Compound, Space group, Case, experiment, Functional, Remark, Volume [Å³ per atom]
Co1 Ni1 Zr2, "P21/m, #11", under 8 GPa pressure, -, HISS, -, 15.3
potassium iodate, "Pmn21, #31", -, KIO3 (P1): volume 17.78 Å³/atom (diffraction), r2SCAN, -, 17.8
ordered In0.8Ga0.2N, "Imm2, #44", -, -, r2SCAN, -, 14.7
Si2C3, I-4m2, at 10 GPa, -, PBEsol, -, 9.0
ZrAgCd2, P4/mmm, -, -, MACE-MPA-0 (machine-learned potential), -, 21.1
Ca6 S1 Se1 Te4, "C2/m, #12", -, -, r2SCAN, -, 29.7
vacancy-ordered double perovskite Rb2PdCl6, Fm-3m, -, volume 27.69 Å³/atom (diffraction), PBEsol, -, 26.5
Ag2 Al1, "Cm, #8", -, -, r2SCAN+D4, -, 16.4
Ac1 Rb2 S2 Te2 Y1, "P2/m, #10", -, -, r2SCAN+SOC, -, 36.1
Mo2Co3Ag, P-6m2, -, -, HSE12, doubtful, 14.7
Al3 As1 P2, "I-4m2, #119", under 2 GPa pressure, -, PBEsol, -, 20.8
ordered K0.5Na0.5AuTe, "P-3m1, #164", -, -, r2SCAN, -, 28.8
HfZrCN, P-6m2, -, -, r2SCAN, -, 12.3
Al3 P1 Sb2, "I-4m2, #119", -0.5% (110) biaxial strain, -, PBEsol, -, 25.9
Bi1 Br6 K1 Na2, "R3, #146", -, -, LDA, -, 30.8
Cd1 Mg2 S2 Se4 Zn3, "P1, #1", -3% (100) biaxial strain, -, PBEsol, -, 22.5